formula	space group	system	theory	remark	result	experiment
OPb	Pmn21	-	SevenNet-l3i5 (machine-learned potential)	doubtful: it includes the strain energy of another functional's geometry	heat of formation -1.07 eV/atom	OPb (β (yellow)): formation enthalpy = -51.94 kcal/mol (298 K)
Be3PAs	Pmm2	-	GGA-PBE	-	mean atomic volume 13.9 A^3/atom	-
VW2	Fmmm	(001) surface, 19.5 Å film	GGA-PBEsol	-	electronic density of states near the Fermi level (within about 0.2 eV) 0.638 states/eV per atom	-
C2SiZr(11-20) surface	P3m1	6.6 Å thin film	GGA-PBEsol	doubtful: the cells may differ in a second way, such as a distortion that only some of them made, so their differences needn't come from the stated change	mean distance to the closest neighbouring atom 1.935 Å; film thickness measured between the outermost atomic centers 5.018 Å; closest atom–atom distance 1.770 Å	-
Bi2OS2	-	Sn substituting for Bi (4-fold site) in a sheet, 1 in 8	GGA-PBEsol	doubtful	work function Φ 4.70 eV	-
InSc2	-	slab cut parallel to the (10-10) plane, ≈9 Å thick, Sc → Hf substitution at the outermost Sc sites	revPBE	-	electronic density of states near the Fermi level (within about 0.2 eV) 1.195 states/eV per atom	-
O2Si	P6222	-	MACE-MPA-0 (machine-learned potential)	-	mean atomic volume 14.0 A^3/atom	volume = 13.23 Å³/atom (diffraction)
GeO4Si	I-4	Ga_Ge center, sublattice concentration 1/5	GGA-PBEsol	-	energy of substitution 2.29 eV	-
HfTi3Si8	Amm2	-	r²SCAN	-	electronic density of states near the Fermi level (within about 0.4 eV) 0.261 states/eV per atom	-
beta-Ge3N4(0001) surface	P63/m	4.7 Å thin film	GGA-PBEsol	-	conduction band minimum below the vacuum level 5.63 eV	-
NiPdSi2(100) surface	P21	4.5 Å thin film	GGA-PBE	doubtful: it includes the strain energy of another functional's geometry	surface energy 0.73 J/m2	-
L12 TiZn3	Pm-3m	(111) surface, 8.9 Å film	PET-MAD-S 1.6 (machine-learned potential)	-	surface energy 1.60 J/m2	-